DFT results

We ran PBEsol on GaTi2Zn (P4/mmm) and found that its atomic volume is 14.9 Å^3/atom.

When SV (Cm) (with the lattice vectors of NbS) is calculated with r2SCAN, the average nearest-neighbor distance is 2.378 Å and the average V-site bond length (5 nearest neighbors) is 2.460 Å.

When NbTa2V (Fm-3m) is calculated with r²SCAN+SOC, the N(E) within ~0.2 eV of E_F is 1.517 states/eV per atom and the average Fermi velocity is 4.499 10⁵ m/s.

When AgIn5 (P4/mmm) is calculated with MACE-MPA-0 (machine-learned potential) (remark: without LO-TO splitting), the highest optical phonon frequency at Γ is 106 1/cm.

When H2K2Te (C2/c) is calculated with PBEsol (remark: doubtful), the directionally averaged hole effective mass (harmonic mean) is 3.227 m_0.

When Cu2I4Zn (I-42m) (uniaxial strain ∥ [100]: +2%, transverse dimensions constant) is calculated with r2SCAN, the lowest zone-center optical phonon frequency (negative if imaginary) is 49.50 1/cm, the relative permittivity ε_r (electronic contribution, averaged over directions) is 4.940 and the long-wavelength refractive index n_∞ averaged over polarisation directions is 2.223.

When Ag2Au (Cmcm) is calculated with HSE06, the N(E) within ~0.2 eV of E_F is 0.236 states/eV per atom.

When ordered Mg0.75Zn0.25O (R-3m) (under uniaxial strain of -1.6% in the [1-100] direction) is calculated with PET-MAD-S 1.6+D3(BJ) (machine-learned potential), the directionally averaged lattice thermal conductivity κ_L at 300 K is 14.52 W/m·K, the lattice thermal conductivity κ_⊥ (normal to c) at 300 K is 18.08 W/m·K, the c-axis lattice thermal conductivity at 300 K is 7.418 W/m·K and the average κ_L at 300 K (isotopically pure) is 15.32 W/m·K.

When Ba2LaO6Ru (P-1) (-0.5% isotropic strain within the (100) plane) is calculated with vdW-DF-C09 (remark: not the ground state), the magnetic moment per atom is 0.30 μ_B/atom.

When CdTe (Pmmn) is calculated with r2SCAN (remark: without LO-TO splitting), the highest optical phonon frequency at Γ is 161 1/cm. Experiment gives CdTe (F-43m) a highest zone-centre phonon of 141 cm⁻¹ (Raman scattering).

We ran MACE-MPA-0 (machine-learned potential) on C3Si2Ta (P3m1) (under uniaxial strain of +2% in the [0001] direction) and found that its lowest zone-center optical phonon frequency (negative if imaginary) is 111.8 1/cm.

When Ga4AlP2As3 (R3m) (+3% biaxial strain in the (0001) plane, other dimensions held) is calculated with r2SCAN (remark: without LO-TO splitting), the highest optical phonon frequency at Γ is 392 1/cm.

When GeO5Sb2 (Cmc2_1) is calculated with LC-ωPBE, the calculated minimum direct energy gap is 8.738 eV.

When GeO5Sr3 (P-43m) (at 5 GPa) is calculated with HSE06, the a-axis length is 5.220 Å, the calculated density is 4.849 g/cm^3, the average nearest-neighbor distance is 2.083 Å, the distance from oxygen to the closest atom in its first coordination shell is 1.737 Å, the maximum distance from O to its first-shell neighbors is 2.784 Å and the volume change is -4.908 %.

We ran AM05 on CoSiTi (P-62m) and found that its atomic volume is 12.5 Å^3/atom.

We ran PET-OMat-S+D3(BJ) (machine-learned potential) on YHgNS (R-3m) (remark: doubtful: the cell is unstable against strain in DFT) and found that its G_Hill is 17.31 GPa, its E_VRH is 46.24 GPa, its elastic tensor component C11 is 88.57 GPa, its elastic tensor component C12 is 26.01 GPa, its elastic tensor component C13 is 29.52 GPa and its elastic tensor component C33 is 75.66 GPa.

When Nb3PtRh2 (P4/mmm) is calculated with HSE12s, the atomic volume is 15.5 Å^3/atom.

We ran HSE06 on NbNi (P4/mmm) and found that its N(E) within ~0.2 eV of E_F is 0.667 states/eV per atom, its average Fermi velocity is 5.904 10⁵ m/s, its elastic tensor component C11 is 293.6 GPa, its elastic tensor component C12 is 168.4 GPa, its elastic tensor component C13 is 152.7 GPa and its elastic tensor component C33 is 309.9 GPa.

We ran r²SCAN+D3(BJ) on GaAlBAs3 (P3m1) and found that its directionally averaged hole effective mass (harmonic mean) is 0.180 m_0.

When CoFeGeV (F-43m) is calculated with PBEsol, the calculated band gap is 0.00 eV.

We ran optB86b-vdW on LaRu2Si2Y (P4mm) and found that its E_f is -0.78 eV atom⁻¹.

When AgHg2InS4 (Cm) is calculated with HISS+SOC, the atomic volume is 24.9 Å^3/atom.

We ran r²SCAN+rVV10 on BiI6Rh (C2) (under uniaxial strain of -0.75% in the [100] direction) and found that its calculated band gap is 1.21 eV.

When AgCuScAlS4 (I-4) is calculated with r2SCAN, the directionally averaged hole effective mass (harmonic mean) is 1.501 m_0, the max. Γ phonon freq. (computed cell) is 419.2 1/cm and the ΔH_mix relative to AgCuAl2S4 (I-42m) and AgCuSc2S4 (I-42m) is -5.880 meV/atom.

When D022 Al3V (I4/mmm) (under uniaxial strain of -1.6% in the [100] direction) is calculated with r2SCAN (remark: without LO-TO splitting), the highest optical phonon frequency at Γ is 409 1/cm.

We ran PET-OMat-S (machine-learned potential) on AlCuTe4Zn2 (I-42m) and found that its elastic tensor component C44 is 30.73 GPa, its Hill-averaged Poisson ratio is 0.295, its longitudinal sound velocity v_l (polycrystalline) is 3.806 km s⁻¹, its transverse elastic wave velocity in the polycrystal is 2.051 km s⁻¹ and its Debye temperature from elastic constants is 222.5 K.

We ran N12 on AgAlCd2Se4 (I-42m) and found that its B_0 is 52 GPa.

We ran PBEsol on AlMo4NbPt2 (P-4m2) (remark: without LO-TO splitting) and found that its highest optical phonon frequency at Γ is 481 1/cm.

We ran r2SCAN on ordered Ge0.25Si0.75 (Cc) (under uniaxial strain of -1.5% in the [100] direction) and found that its a-axis length is 9.351 Å, its lattice constant b is 6.736 Å, its c-axis length is 6.676 Å, its calculated density is 3.470 g/cm^3, its average nearest-neighbor distance is 2.342 Å and its distance from silicon to the closest atom in its first coordination shell is 2.316 Å.

We ran PET-OMat-S (machine-learned potential) on Sr2MnSnO6 (I4/m) (on the lattice of Sr2TiSnO6) (remark: without LO-TO splitting) and found that its highest optical phonon frequency at Γ is 659 1/cm.

We ran optB88-vdW on PdSb2 (Fm-3m) (remark: without LO-TO splitting) and found that its highest optical phonon frequency at Γ is 114 1/cm.

We ran HSE06 on BeIn2N4Si (I-42m) and found that its average electron effective mass is 0.24 m_0.